Calculated properties

1T-PtS2 in P-3m1 by r2SCANh → mean atomic volume 20.7 Å^3/atom [experimental value: volume 18.26 Å³/atom (diffraction)]
Sr2PbO4 in Pbam by G0W0@r2SCAN → calculated smallest vertical QP gap minus fundamental QP gap (G₀W₀ without e–h interaction) 0.09 eV